Calculated properties

Calculations on rhombohedral Al2Ni3As in R-3m (with the lattice vectors of Mg2Ni3As) with r2SCAN yield an isotropically averaged Drude plasma energy of 4.282 eV, an ωp (basal plane) of 3.572 eV, a Drude plasma energy ħω_p along the c axis of 5.431 eV, a product of resistivity and electron mean free path, averaged over directions of 14.28 10⁻¹⁶ Ω m², a ρλ figure of merit for basal-plane transport of 17.33 10⁻¹⁶ Ω m² and an out-of-plane (c-axis) ρλ product of 10.55 10⁻¹⁶ Ω m².
With PBEsol, we obtain for rhombohedral In5Al2Sb7 in R3m an isotropic shear modulus μ (Hill approximation) of 22.47 GPa, a modulus of elasticity (Hill average) of 57.82 GPa, a c11 of 78.99 GPa, a c12 of 30.57 GPa, a c13 of 25.58 GPa and a c33 of 84.53 GPa.
With PBEsol, we obtain for tetragonal Hf2GeAs3 in P-4m2 a lowest zone-center optical phonon frequency (negative if imaginary) of 69.14 cm⁻¹, a basal-plane ρe-ph at 300 K of 24.33 μΩ·cm, a phonon-induced electrical resistivity in the c direction at 300 K of 106.7 μΩ·cm, an e-ph coupling constant of 0.566 and an electron mean free path at 300 K of 6.397 nm.
Calculations on rhombohedral CaGa2Sb2O7 in R32 with r2SCAN (remark: without LO-TO splitting) yield a highest Γ-point phonon frequency of 874 cm⁻¹.
Calculations on hexagonal Zr4Al7B in P-6m2 with HSE06 yield an enthalpy of formation of -0.41 eV atom⁻¹.
Calculations on TiSnTaSe6 in P3m1 (-1% biaxial strain in the (10-10) plane) with BEEF-vdW yield a volume of 25.4 Å³/atom.
With PBEsol, we obtain for tetragonal Ta3Nb2Au in P4/mmm an average DOS within approximately ±0.2 eV of the Fermi level of 0.916 states/eV per atom, an isotropic shear modulus μ (Hill approximation) of 58.12 GPa, a modulus of elasticity (Hill average) of 159.2 GPa, a c11 of 275.7 GPa, a c12 of 185.4 GPa and a c13 of 158.1 GPa.
Calculations on rhombohedral SrAgZnGa in R3m with BEEF-vdW yield a volume of 25.0 Å³/atom.
With HSE06+D3, we obtain for orthorhombic N in Cmcm (-1.5% axial strain in the [010] direction) (remark: doubtful: two programs disagree under rev-vdW-DF2) a cell parameter a of 4.694 angstrom and a length of lattice vector b of 6.072 angstrom.
With LDA, we obtain for cubic Cu6In2N in Fm-3m (with the lattice vectors of Ni6In2N) an average DOS within approximately ±0.2 eV of the Fermi level of 0.463 states/eV per atom.
Calculations on trigonal KAgTiF6 in P312 with PBEsol yield an enthalpy of formation of -2.78 eV atom⁻¹.
With RPA@r2SCAN, we obtain for orthorhombic ZrNb2CN2 in Imm2 an enthalpy of formation of -1.17 eV atom⁻¹.
Experimentally, Hf3N4 (I-43d) has a band gap of 1.8 eV (cubic (c-Hf3N4)). With rMGGAC, we obtain for cubic Hf3N4 in I-43d a calculated Eg (direct) of 1.543 eV.
With PBEsol, we obtain for cubic Rb3TeF in Pm-3m (remark: without LO-TO splitting) a highest Γ-point phonon frequency of 187 cm⁻¹.
Experiment gives Cs2AgInCl6 (Fm-3m) a volume of 28.68 Å³/atom (213 K, diffraction). With PET-MAD-S 1.6 (machine-learned potential), we obtain for Cs2AgInCl6 double perovskite in Fm-3m a volume of 29.1 Å³/atom.
Calculations on Mg2ZnIn2Se6 in P1 with r2SCAN yield a hole eff. mass (directional harmonic avg.) of 0.555 m0, an isotropic shear modulus μ (Hill approximation) of 17.30 GPa, a modulus of elasticity (Hill average) of 44.70 GPa, an ω_max(Γ) of the simulation cell of 319.8 cm⁻¹, a mixing enthalpy with respect to R3 Zn3In2Se6 and R3 Mg3In2Se6 of 1.821 meV per atom and a Poisson's ratio (Voigt–Reuss–Hill average) of 0.291.
With HSE06, we obtain for cubic NbPt3 in Pm-3m (biaxially strained by +1% in the (001) plane, cell otherwise fixed) a calculated energy band gap of 0.00 eV.
Calculations on orthorhombic BaLa2Zn2 in Cmmm with PET-OMat-S (machine-learned potential) yield an enthalpy of formation of -0.14 eV atom⁻¹.
Calculations on Rb2MnCl5Br in I4mm with PBEsol (remark: doubtful) yield a conduction-band effective mass of 0.81 m0.
With SevenNet-0 (machine-learned potential), we obtain for hcp Au in P63/mmc (remark: without LO-TO splitting) a highest Γ-point phonon frequency of 110 cm⁻¹.
Calculations on rhombohedral Y4Te3 in R-3m with r2SCAN yield an enthalpy of formation of -1.30 eV atom⁻¹.
Calculations on tetragonal Pt2AgIn in P4/mmm with r2SCAN yield an enthalpy of formation of -0.37 eV atom⁻¹.
Calculations on rhombohedral CaIn2SnO6 in R3 (pressurized to 9 GPa) with PET-OMat-S (machine-learned potential) yield a volume of 12.8 Å³/atom.
With PBEsol, we obtain for hexagonal TaInS2 in P-6m2 (under uniaxial strain of +2.4% in the [0001] direction, other dimensions fixed) (remark: doubtful) a strain energy Es of 5.032 meV per atom.
Calculations on MoRh2 in Cmcm with PBEsol yield a lowest zone-center optical phonon frequency (negative if imaginary) of 119.0 cm⁻¹.
With HSE06, we obtain for tetragonal LaCo2SnSi in I4mm a volume of 17.9 Å³/atom.
With AM05, we obtain for trigonal KAsS2 in P-3m1 a hole eff. mass (directional harmonic avg.) of 0.910 m0 and a median photon energy of the optical transitions of 3.460 eV.
With r2SCAN, we obtain for cubic Zn2Sn in Fm-3m a mass per unit volume of 6.457 g/cm^3, an avg. NN distance rNN of 2.752 angstrom, a cell parameter a of 6.355 angstrom and a mean Sn-site bond distance (CN = 8) of 2.752 angstrom.
Calculations on orthorhombic Al5As3Se3 in Pmm2 with PET-MAD-S 1.6 (machine-learned potential) yield an enthalpy of formation of -0.79 eV atom⁻¹.
Calculations on cubic Ag3Ga in Pm-3m with PBEsol yield an average DOS within approximately ±0.2 eV of the Fermi level of 0.321 states/eV per atom, a mean Fermi velocity ⟨vF⟩ of 11.03 10⁵ m/s, an isotropically averaged Drude plasma energy of 8.259 eV and a product of resistivity and electron mean free path, averaged over directions of 8.528 10⁻¹⁶ Ω m².
With PBEsol, we obtain for triclinic CsRb3H4Se4 in P1 an enthalpy of formation of -0.69 eV atom⁻¹.
With PBEsol, we obtain for V4N2AsSb in P-6m2 (on the lattice of Ti4N2AsSb) a calculated energy band gap of 0.00 eV.